First-principles data

Within HSE06+D3, a sheet of NiO2 (two layers, parallel, O over a deeper O) is found to have a calculated lowest direct bandgap of 3.007 eV and an interlayer binding energy of the bilayer of 0.249 J m⁻².

Within HSE06+D3(BJ), AgAuF₄ (silver tetrafluoroaurate) [Pmmm, No. 47] ((1,1) superlattice) (remark: doubtful: it includes the strain energy of another functional's geometry) is found to have an E_f of -0.78 eV/atom.

Within r2SCAN-L, Al₃Co₂Pt [P4/mmm, No. 123] is found to have a N(E) within ~0.4 eV of EF of 0.397 states/eV per atom.

Within DFT (PBEsol), PbS₆SnTh₂ [P1̄, No. 2] ((2,2) superlattice) is found to have an electron band mass of 1.17 mₑ.

AgAuIn₄ [P4/mbm, No. 127] ((2,2) superlattice) was studied in vdW-DF-cx (remark: doubtful), where its N(E) within ~0.4 eV of EF equals 0.351 states/eV per atom.

ordered LiLuPdSi₀.₅Ge₀.₅ [P3m1, No. 156] ((3,3) superlattice) was studied in hybrid DFT (HSE06), where its harmonic average of the effective mass of holes over crystal directions equals 0.193 mₑ.

CsSbSr [P4/nmm, No. 129] was studied in PET-OMAD-S (machine-learned potential), where its volume per atom equals 46.1 A^3/atom.

Within DFT (PBEsol), Ba2Ga6SiGe [Aem2] (2 + 2 superlattice) (remark: doubtful) is found to have a N(E) within ~0.4 eV of EF of 0.317 states/eV per atom.

ordered Ba₀.₅Sr₀.₅O [P6̄m2, No. 187] ((1,1) superlattice) was studied in WC, where its incompressibility equals 89 GPa.

Within PET-MAD-S 1.6 (machine-learned potential), Cd₃Hg₃S₄Se₂ [P1, No. 1] ((1,1) superlattice) is found to have a G_VRH of 13.47 GPa, a Hill Young's modulus EH of 37.29 GPa, a highest Γ-point phonon frequency of the simulation cell of 276.9 cm⁻¹, a Hill-averaged Poisson ratio of 0.384, a polycrystalline longitudinal sound velocity of 3.365 km s⁻¹ and a vt (polycrystal) of 1.462 km s⁻¹.

Within MACE-MPA-0 (machine-learned potential), CoGa₂MgSr [P4/mmm, No. 123] is found to have an E_f of -0.27 eV/atom.

When Mn2CoGa (F-43m) is measured, the saturation moment per atom is 0.5125 μB (polycrystal, 5 K, SQUID VSM magnetisation). Mn2CoGa [F-43m] was studied in LAK (remark: doubtful: the run may have ended in a false, metastable or unconverged electronic or spin state), where its magnetic moment equals 2.06 Bohr magnetons per atom.

BaCa₄SeSrTe₅ [Cm, No. 8] ((1,1) superlattice) was studied in hybrid DFT (HSE06), where its ρ equals 4.481 g cm⁻³, its average nearest-neighbor distance equals 3.151 Å, its lattice parameter a equals 7.943 Å, its unit cell dimension b equals 13.76 Å, its c-axis length equals 7.936 Å and its interaxial angle β in the conventional cell equals 109.6 degrees.

Within DFT (r2SCAN), PbTi₃ [Pm3̄n, No. 223] (remark: doubtful: the cells may be in different spin or electronic states, so their differences needn't come from the stated change) is found to have a ρ of 7.738 g cm⁻³, an average nearest-neighbor distance of 2.738 Å, a lattice parameter a of 5.320 Å and a mean bond length at the Pb site for 12-fold coordination of 2.974 Å.

Within DFT (PBEsol), SrCaTi2O6 [P4/mmm] (1 + 1 superlattice) is found to have a photon energy at which the absorption coefficient reaches 10 μm⁻¹ of 2.717 eV, a reflectivity R(λ = 589 nm) of 21.31 %, a refractive index at 589 nm of 2.715, an extinction coefficient κ (λ = 589 nm) of 0.002 and a refractive index at 193 nm of 2.138.

AgAl [P2₁/m, No. 11] was studied in DFT (r2SCAN), where its E_f equals -0.02 eV/atom.

Within SOGGA, ordered Hf₂AuAl₀.₅In₀.₅ [P4/mmm, No. 123] ((1,1) superlattice) is found to have a volume per atom of 18.7 A^3/atom.

Within EAM (force field), Ag₂AuNi [R3m, No. 160] is found to have a G_VRH of 35.43 GPa, a Hill Young's modulus EH of 96.85 GPa, an elastic stiffness constant C11 of 186.7 GPa, an elastic stiffness constant C12 of 100.2 GPa, an elastic stiffness constant C13 of 83.41 GPa and an elastic stiffness constant C33 of 183.5 GPa.

AgCoCu₄Ta₂ [Pmm2, No. 25] ((1,1) superlattice) was studied in DFT (r2SCAN), where its E_f equals 0.19 eV/atom.

Within hybrid DFT (HSE06), ordered GeAs₀.₅P₀.₅ [Aem2, No. 39] ((2,2) superlattice) is found to have a N(E) within ~0.4 eV of EF of 0.199 states/eV per atom.

LaScAl4 [Pmma] (2 + 2 superlattice) was studied in DFT (PBEsol), where its volume per atom equals 19.8 A^3/atom.

Hg₂MgSSe₄TeZn₃ [Cm, No. 8] ((1,1) superlattice) was studied in PET-OMAD-S (machine-learned potential), where its E_f equals -0.54 eV/atom.

ordered Sn₀.₅Si₀.₅O₂ [I4₁/a, No. 88] was studied in AM05, where its calculated VBM–CBM gap equals 1.67 eV.

AgPdRhZr [Pmmm, No. 47] was studied in SCAN, where its reflectivity R(λ = 589 nm) equals 61.22 %, its refractive index at 589 nm equals 5.946, its extinction coefficient κ (λ = 589 nm) equals 3.617, its refractive index at 193 nm equals 1.148 and its extinction coefficient κ (λ = 193 nm) equals 1.992.